First-principles data

With SevenNet-0+D3(BJ) (machine-learned potential), we obtain for indium gallium phosphide (InGaP2) (No. 156) (at a pressure of 1 GPa) an average volume per atom of 22.4 A^3/atom.

Calculations on GaY2Ag intermetallic (No. 225) with AM05 yield an average volume per atom of 22.8 A^3/atom.

With Stillinger-Weber (force field), we obtain for mercury zinc telluride (Hg3Zn2Te5) (No. 119) an average volume per atom of 31.5 A^3/atom.

With PET-OMat-S (machine-learned potential), we obtain for Cr2Mn3Al intermetallic (No. 123) (at a pressure of 20 GPa) an average volume per atom of 10.6 A^3/atom.

With PET-OMAD-S (machine-learned potential), we obtain for potassium rubidium copper phosphide (KRb2Cu3P2) (No. 166) an average volume per atom of 24.4 A^3/atom.

With PET-MAD-S 1.6 (machine-learned potential), we obtain for francium scandium sulfide (FrScS2) (No. 194) an average volume per atom of 26.8 A^3/atom.

Calculations on Ge2CN4 (No. 41) with MS0 yield an average volume per atom of 14.4 A^3/atom.

With vdW-DF-C09, we obtain for Rb3KCl4F4 (No. 38) an average volume per atom of 23.4 A^3/atom.

With optB88-vdW, we obtain for strontium cadmium oxide (Sr2CdO3) (No. 164) an average volume per atom of 15.9 A^3/atom.

With DFT-HSE06, we obtain for Ag3SeF2 (No. 71) an average volume per atom of 17.2 A^3/atom.

With r2SCAN0, we obtain for B4N3P (No. 6) an average volume per atom of 7.2 A^3/atom.

Calculations on C49 ZrSi2 (at a pressure of 12 GPa) with PET-OMat-S (machine-learned potential) yield an average volume per atom of 15.5 A^3/atom. In experiments on ZrSi2 (Cmcm) at ambient pressure, the volume is 16.79 Å³/atom (diffraction).

With PET-OMat-S (machine-learned potential), we obtain for NbRu2Al (Fm-3m) (+1.5% biaxial strain in the (001) plane) an average volume per atom of 15.2 A^3/atom. Measurements on unstrained NbRu2Al (Fm-3m) find a volume of 14.43 Å³/atom (diffraction).

With DFT-r2SCAN, we obtain for copper oxide (CuO) (No. 131) an average volume per atom of 10.8 A^3/atom. As measured, CuO (C2/c) has a volume of 9.85 Å³/atom (diffraction).

With DFT (LDA), we obtain for Ni2CuAl intermetallic (No. 69) an average volume per atom of 10.8 A^3/atom.

Calculations on calcium magnesium telluride (Ca3MgTe4) (No. 215) with PET-OMat-S (machine-learned potential) yield an average volume per atom of 42.1 A^3/atom.